KPt4P (P4/nbm)
functional: r2SCAN
mass per unit volume: 11.70 g/cc
ΔE vs. competing phases: 155 meV/atom
cohesive energy per atom: 4.72 eV/atom
D(E_F): 0.74 per eV per atom

SrYCo2O6 (Imm2)
functional: r2SCAN
mass per unit volume: 5.99 g/cc
cohesive energy per atom: 5.47 eV/atom

AgScSe2 (R-3m)
functional: r2SCAN+rVV10
mass per unit volume: 5.95 g/cc
ΔE vs. competing phases: 38 meV/atom
cohesive energy per atom: 4.44 eV/atom
experiment: AgScSe2 (orthorhombic, AgErSe2 type, P212121): density = 5.33 g/cm³ (X-ray density)

CuCoO3 (R32)
functional: r2SCAN+U
volume: 9.0 Å^3/atom

B7PO12 (P1)
functional: PBE
E_f: -2.28 eV/atom

manganese bromide (Pbcn)
functional: r2SCAN+U+rVV10
volume: 25.9 Å^3/atom

USc2Hf2Pt5 (Cmcm)
functional: r2SCAN
largest atomic magnetic moment: 1.99 Bohr magnetons
saturation magnetic polarisation J_s: 0.00 T
spin polarization ratio at the Fermi energy (absolute value): 0.0 %
energy advantage of parallel spin alignment over the best alternative arrangement: -140 meV per magnetic atom

Sr2HfS4 (I4/mmm)
functional: HSE06 with spin-orbit coupling
ΔE_g (smallest vertical gap minus band gap, HSE06 with SOC): 0.26 eV
SOC-induced band gap narrowing (HSE06): 0.00 eV

BiCdO2Br (Cmcm)
functional: vdW-DF3-opt2
volume: 19.2 Å^3/atom

potassium metavanadate (Pnma)
functional: HSE06
calculated minimum direct band gap: 4.72 eV
experiment: KVO3 (Pbcm): band gap = 3.1 eV (powder, 295 K, diffuse reflectance)

NaAgSe (P42/mmc)
functional: r2SCAN
mass per unit volume: 5.02 g/cc
cohesive energy per atom: 2.83 eV/atom

YNi4B (P6/mmm)
functional: r2SCAN
calculated electronic band gap: 0.00 eV
experiment: band gap = 0 eV (a metal, no gap)

Cu2Ni2CoO5 (C2/m)
functional: r2SCAN+U
magnetic moment per atom: 0.00 μ_B/atom

half-Heusler LiMgSb (F-43m)
functional: HSEsol
E_f: -0.68 eV/atom

LiFeRuI6 (P312)
functional: r2SCAN+U+rVV10
mass per unit volume: 5.47 g/cc
ΔE vs. competing phases: 56 meV/atom

YHf2NbO8 (C2)
functional: HSE06
calculated electronic band gap: 5.12 eV

cubic barium chloride (Fm-3m)
functional: PBE
E_f: -2.64 eV/atom
experiment: BaCl2 (α, Pnma): formation enthalpy = -858.6 kJ/mol (298.15 K, solution calorimetry)

UNbN2 (R-3m)
functional: r2SCAN
volume: 12.5 Å^3/atom

TlCrO2 (R-3m)
functional: PBEsol
volume: 13.7 Å^3/atom

NaCuZnS2 (P3m1)
functional: r2SCAN
magnetic moment per atom: 0.00 μ_B/atom

cesium hexafluorohafnate (Fm-3m)
functional: r2SCAN
volume: 21.7 Å^3/atom
experiment: Cs2HfF6 (P-3m1): volume = 19.65 Å³/atom (diffraction)

Li3Ru4Rh2Si3 (I4/mmm)
functional: r2SCAN
E_f: -0.52 eV/atom

MnMo2O7 (R-3)
functional: r2SCAN+U
E_f: -1.97 eV/atom

ErCuS2 (P3m1)
functional: HSE06
remark: 4f levels left out
calculated electronic band gap: 2.33 eV

CsMnO2(OH) (Cmcm)
functional: r2SCAN+U
E_f: -1.59 eV/atom

Ca5SiSb2 (P-3m1)
functional: HSE06
calculated electronic band gap: 0.87 eV

NaFeCrO5 (C2/c)
functional: r2SCAN
mass per unit volume: 3.63 g/cc
ΔE vs. competing phases: 26 meV/atom
cohesive energy per atom: 4.78 eV/atom

SnBr2 (Pnma)
functional: r2SCAN+rVV10
E_f: -0.83 eV/atom
experiment: formation enthalpy = -63.6 kcal/mol (single crystal, 298 K)

U8P3S4 (R-3m)
functional: r2SCAN
E_f: -1.38 eV/atom

calcium magnesium nitride (P-3m1)
functional: r2SCAN+rVV10
mass per unit volume: 2.99 g/cc
ΔE vs. competing phases: -56 meV/atom
cohesive energy per atom: 4.12 eV/atom

RbRh2Ge2 (I4/mmm)
functional: r2SCAN
E_f: -0.47 eV/atom

LiY4RhSi4 (C2/m)
functional: r2SCAN
volume: 20.1 Å^3/atom